1. Mo2S3Se in P-3m1, no. 164, V(Se)×, 36 atoms per supercell: GFN1-xTB (tight binding) (remark: doubtful: it relaxed to a cell whose proportions differ from the given one's by over 8%) calculated largest energy gap near the Fermi level 0.225 eV, calculated occupied-unoccupied gap 0.225 eV; vs experimental value: Mo2S3Se (alloy, P63/mmc): optical gap 1.79 eV (1 layer, photoluminescence)
2. CdMgO6Zn4 in P1, no. 1, F(i)×, 24 atoms per supercell: HSE (remark: doubtful: the moment doesn't fit the electron count, so bands are partly filled on this k-mesh) calculated largest energy gap near the Fermi level 2.205 eV, calculated occupied-unoccupied gap 0.000 eV, total spin magnetic moment of the cell 0.500 μ_B, maximum local spin moment 0.189 μ_B
3. InGaZnO4 (indium gallium zinc oxide) in Imma, no. 74, In(Ga)×, 28 atoms per supercell: GGA-PBEsol calculated largest energy gap near the Fermi level 1.639 eV, calculated occupied-unoccupied gap 1.639 eV; vs experimental value: undoped InGaZnO4 (phase not stated): band gap 3.4 eV
4. F2Fe2O8STe in C2, no. 5, Ni(Fe), 1/4 substitution: B3LYP calculated largest energy gap near the Fermi level 2.657 eV, calculated occupied-unoccupied gap 2.657 eV, total spin magnetic moment of the cell 4 μ_B, maximum local spin moment 3.988 μ_B
5. h-scandium(III) nitride, C(N), 1/16 substitution: r²SCAN+D3(BJ) calculated largest energy gap near the Fermi level 0.615 eV, calculated occupied-unoccupied gap 0.000 eV; vs experimental value: undoped ScN (Fm-3m): band gap 0.9 eV
6. Y2Ga2AlInN6 in P1: HSE calculated largest energy gap near the Fermi level 3.238 eV, calculated occupied-unoccupied gap 3.238 eV
7. Cd5HgS6 in Cm, no. 8, V(Cd)× (site 3 of 5), 24 atoms per supercell: HSE (remark: doubtful: the moment doesn't fit the electron count, so bands are partly filled on this k-mesh) calculated largest energy gap near the Fermi level 1.595 eV, calculated occupied-unoccupied gap 0.000 eV, total spin magnetic moment of the cell 0.507 μ_B, maximum local spin moment 0.208 μ_B
8. CdO2Zn in R3m, no. 160, F(O) (next to 3 Cd and 1 Zn), 1/14 substitution: r²SCAN calculated largest energy gap near the Fermi level 0.305 eV, calculated occupied-unoccupied gap 0.000 eV